formula  space group  system  theory  volume [Å³/atom]  observed
Ga2ZnAuLa  I-4m2  -  vdW-DF-cx  20.0  -
AgCsS  P4/nmm  -  r²SCAN0  27.9  -
ScRhNiIn  F-43m  -  mBEEF  15.9  -
PtSrAs  P-6m2  -  DFT (r2SCAN)  23.7  -
LiGaSe2  P-4m2  -  BEEF-vdW  23.9  LiGaSe2 (Pna21): volume = 22.98 Å³/atom (diffraction)
RhIr2Fe  I-4m2  -  PET-OMat-S (machine-learned potential)  13.4  -
PbTlI3  I4/mcm  -  hybrid DFT (HSE06)  46.8  PbTlI3 (Cmcm): volume = 40.81 Å³/atom (diffraction)
C2F6O3  P-1  at 3 GPa  HSE06+D3(BJ)  10.7  C2F6O3 (P-1) at ambient pressure: volume = 12.73 Å³/atom (diffraction)